DFT results

[DFT (r2SCAN)] Fe2P-type barium chloride: volume = 29.4 A^3/atom [experiment: BaCl2 (Fm-3m): volume 32.95 Å³/atom (diffraction)]